First-principles data

compound & space group & method & K$_{0}$ [GPa] & measured \\
\hline
LaAlO3 & P21/m & MACE-MPA-0 (machine-learned potential) & 114 & LaAlO3 (rhombohedral perovskite, R-3c): bulk modulus = 177 GPa (XRD) \\
PtHfSSe$_{3}$ & Pm & r²SCAN+D3(BJ) & 39 & - \\
Co$_{4}$FeRe$_{3}$ & I4/mmm & MACE-MPA-0 (machine-learned potential) & 266 & - \\
GaZn$_{7}$Ba$_{2}$ & P-4m2 & PET-OMat-S (machine-learned potential) & 39 & - \\
Sr3Nb2TiO9 & P-3m1 & MACE-MPA-0 (machine-learned potential) & 170 & - \\
Pt$_{5}$La$_{2}$Si$_{2}$ & P4/mmm & PET-OMat-S (machine-learned potential) & 125 & - \\
Co$_{3}$Fe$_{4}$Mn & Pmm2 & MEAM (force field) & 203 & - \\
CdLi$_{2}$SiSe$_{2}$Te$_{2}$ & Fmm2 & SG4 & 32 & - \\